1. hexagonal ZnS: DFT (PBE) computed bandgap 2.07 eV [experiment: band gap 3.91 eV (2H, 2 K, gap at Gamma)]
2. L12 Zr₃Al, at 8 GPa: DFT (PBE) computed bandgap 0.00 eV [experiment: Zr3Al (Pm-3m) at ambient pressure: band gap 0 eV (a metal, no gap)]
3. tetragonal AgRh (space group P4/mmm): DFT (PBE) computed bandgap 0.00 eV
4. rhombohedral RbLuS₂ (space group R3̄m), on the lattice of KLuS2: DFT (PBE) computed bandgap 2.26 eV [experiment: RbLuS2 (R-3m): band gap 4.0 eV (doped, band edge in photoluminescence excitation)]
5. Ge3Si (space group P-4m2), +3% biaxial strain in the (001) plane: GFN1-xTB (tight binding) (remark: doubtful: the gap is so narrow that the bands may be crossed or inverted) computed bandgap 0.11 eV
6. trigonal TaTiMo (space group P3m1), on the lattice of TaWMo: optB88-vdW computed bandgap 0.00 eV
7. cubic Pt₇Cu (space group Fm3̄m): DFT (r2SCAN) computed bandgap 0.00 eV
8. rock-salt LaTe (space group Fm-3m): LDA (VWN) computed bandgap 0.00 eV [experiment: band gap 0 eV (NaCl type, a metal, no gap)]
9. antifluorite Li2S (space group Fm-3m), +2.4% biaxial strain in the (111) plane, other dimensions held: HSE06@PBE computed bandgap 4.29 eV
10. cubic Na₂Te (space group Fm3̄m), at 2 GPa: hybrid DFT (HSE06) computed bandgap 3.13 eV
11. zinc-blende GaP (space group F-43m), at 1 GPa: DFT (PBE) computed bandgap 1.56 eV [experiment: GaP (F-43m) at ambient pressure: band gap 2.26 eV (300 K)]
12. zinc blende BeS: HSE06@PBE computed bandgap 4.05 eV [experiment: band gap 5.5 eV]